When orthorhombic YRh2As in Pnma is calculated with hybrid DFT (HSE06), the computed band gap is 0.0 eV.
When SnGeSe2 in R3m is calculated with hybrid DFT (HSE06), the computed band gap is 0.3 eV.
When triclinic BaHf3V8O24 in P-1 is calculated with hybrid DFT (HSE06), the computed band gap is 2.6 eV.
When CuAlS2 in P-4m2 is calculated with hybrid DFT (HSE06), the computed band gap is 2.8 eV. As measured, CuAlS2 (I-42d) has a band gap of 3.6 eV (direct).
When triclinic LiSiSe2 in P-1 is calculated with r2SCANh, the computed band gap is 2.6 eV.
We ran an optimally tuned hybrid with spin-orbit coupling on zinc-blende CdSe in F-43m and found that its computed band gap is 1.8 eV. Experiment gives it a band gap of 1.7 eV (sphalerite, 300 K, direct).
We ran DFT (r2SCAN) on FeAl in P4/mmm and found that its computed band gap is 0.0 eV. Measurements on FeAl (Pm-3m) find a band gap of 0 eV (metallic, no gap).
When monoclinic Cd4Ni3O10 in P21/c is calculated with hybrid DFT (HSE06), the computed band gap is 2.0 eV.